Simulation summary

compound & symmetry & system & method & result & expt. \\
\hline
La4NiPt3Si4 & C2 & - & MACE-MPA-0 (machine-learned potential) & vt (polycrystal) 1.885 km/s; Debye characteristic temperature from elastic data 224.7 K & - \\
ordered Sn0.1Si0.3Ge0.6 & Cm & 4 GPa & PBEsol & volume 21.8 Å³ per atom & - \\
Al3CoPt2Ti3 & P-62m & - & mBEEF & volume 14.8 Å³ per atom & - \\
AgCsMgTe2 & I-4m2 & [100] axis strained uniaxially by +1.5% & r²SCAN & unit-cell parameter c 15.91 Å; density 5.045 g/cm^3; mean distance to the closest neighbouring atom 3.089 Å; minimum distance from Te to its nearest neighbors 2.860 Å; longest Te–neighbour distance in the first coordination sphere 2.874 Å; mean transverse normal strain -0.331 % & - \\
LaAgGa2 & R-3m & - & PET-OMAD-S (machine-learned potential) & bulk modulus B0 66 GPa & - \\
AgI6LiPb2 & R3 & - & r²SCAN & lowest ω_opt(Γ) (< 0 if imaginary) 30.46 1/cm; ⟨ε∞⟩ 5.503; direction-averaged n(0) 2.346 & - \\
HIOSr & P6_3mc & 1.5 GPa & GW (G0W0 from r2SCAN) & calculated electronic band gap 5.98 eV & - \\
AuCaLaPd & Amm2 & same cell size and shape as CaLaPdCu & HSE06 & near-Fermi-level density of states (DOS, window half-width ≈ 0.2 eV) 0.509 states/eV per atom; Fermi velocity averaged over the Fermi surface 4.921 10⁵ m/s & - \\
Hg2Mg4SeTe5 & P3m1 & [11-20] axis strained uniaxially by -1.6% & PBEsol & volume 32.6 Å³ per atom & - \\
tetragonal BaO2 & I4/mmm & +3.6% shear strain between [001] and [110] & PET-OMat-S+D3(BJ) (machine-learned potential) & energy relative to the unstrained structure 1.830 meV per atom; shear stress component 0.954 GPa & - \\
GeNi & I4_1/amd & - & GAM & volume 12.6 Å³ per atom & GeNi (Pnma): volume = 13.40 Å³/atom (diffraction) \\
Cu2SnTe3 & Imm2 & - & AM05 & near-Fermi-level density of states (DOS, window half-width ≈ 0.2 eV) 0.136 states/eV per atom & - \\